Simulation summary

Crystal, Symmetry, System, Method, Remark, Result
(0 0 1) YCaGe₃ surface, Pmmn, -, r²SCAN, -, specific surface energy 0.47 J/m²
NaBa12Ag6, Im-3, -, r²SCAN, -, crystal density 4.33 g/cm3; energy relative to competing phases 4 meV per atom; crystal binding energy relative to isolated atoms 2.42 eV/atom; electronic density of states at the Fermi level N(EF) 0.90 per eV per atom
Nb₇Sn₃O₂₀, C2/c, -, r²SCAN, the magnetic order is undecided, largest atomic magnetic moment 0.27 Bohr magnetons; saturation magnetization 0.03 T; absolute spin polarisation at the Fermi level 56 %
(0001) Cu₁₅O₈ surface, R3̄m, slab: large, r²SCAN, -, H₂O adsorption energy using the regularized-restored SCAN (r²SCAN) functional -1.06 eV; NH₃ adsorption energy using the regularized-restored SCAN (r²SCAN) functional -1.62 eV; r²SCAN relative adsorption energy ΔΔE_ads(H₂O − NH₃) 0.55 eV
(1 0 0) PtNiRb₄As₄ surface, C2/m, slab: large, the study of adsorption in HSE06+D4 (starting from r2SCAN's structures), -, CO adsorption energy (HSE06+D4) -0.64 eV
Al₄Ir₄Ba, P4/nmm, -, r2SCAN+rVV10, -, enthalpy of formation -0.87 eV/atom
Na2Ni2Mo3O12, Pna21, pH: 7, "a Pourbaix diagram (r2SCAN+U, with tabulated energies of ions and oxides)", -, "aqueous decomposition free energy ΔG_pbx at 1.23 V and pH 7 0.09 eV/atom; fraction of non-O, non-H atoms dissolved or released as gas at pH 7 and 1.23 V 100 %; Pilling–Bedworth ratio for the O-containing solids formed at pH 7 and 1.23 V 0.0"
Gd2Hf2O7, Fd-3m, face: (1 0 0), "r2SCAN, with faces that a learned potential relaxed and DFT didn't", -, 5 nm particle formation energy from slabs optimized with a machine learning potential rather than DFT -3.638 eV/atom